Calculated properties

crystal	space group	system	experiment	functional	result
strontium oxide	P63/mmc, no. 194	-	SrO (Fm-3m): formation enthalpy = -592 kJ/mol (298 K, Kubaschewski thermochemical tables)	PBE+D3(BJ)	energy of formation -2.77 eV/atom
W3MnB2C	Cmcm, no. 63	-	-	DFT (PBE)	net moment 0.14 μB/atom
In3TeSeS	Cm, no. 8	-	-	r2SCAN+D3(BJ)	hole mass (harmonic mean over directions) 0.294 m_e
NaAgO	I4/mmm, no. 139	-	volume = 17.43 Å³/atom (diffraction)	PBE+D4	volume 17.2 Å³/atom
HSnPO3	-	2D sheet, +1.5% uniaxial strain in its plane, at right angles to a shortest lattice vector	-	r2SCAN meta-GGA	mean electron mass 1.58 m_e
IrCo	Pm	-1% biaxial strain in the (010) plane	-	DFT (PBE)	net moment 0.82 μB/atom
TiNb3O8	Immm, no. 71	-2% biaxial strain in the (001) plane	-	CHGNet 0.3.0 (machine-learned potential)	energy relative to the unstrained cell 10.80 meV/atom; mean in-plane stress, positive in tension -8.424 GPa
Mn3HgTe4	P-43m, no. 215	at 2 GPa	-	DFT (PBEsol)	lattice constant a 6.207 Å; density 6.080 g/cm³; mean distance to the nearest neighbour 2.672 Å; mean distance from the Mn site to its 4 nearest neighbours 2.655 Å
MoSTe	R3m, no. 160	-	-	r2SCAN+rVV10	volume 21.3 Å³/atom
Zn3InFeO6	Cm, no. 8	-	-	r2SCAN meta-GGA	net moment 0.00 μB/atom
AsNbS4	I-4, no. 82	-	-	PBE+D3(BJ)	hole mass (harmonic mean over directions) 0.492 m_e
Hf3ZrTi2N6	P-1, no. 2	+1.6% biaxial strain in the (001) plane	-	PET-OMat-S (machine-learned potential)	volume 11.3 Å³/atom